- PdAuIn2 (P4/mmm), Mn substituting for Pd, 1 in 8: PBEsol (remark: doubtful) substitution energy 1.77 eV
- intermetallic CeNiAl₄ (Cmcm): HSE06 calculated band gap 0.00 eV; vs measured: band gap = 0 eV (a metal, no gap)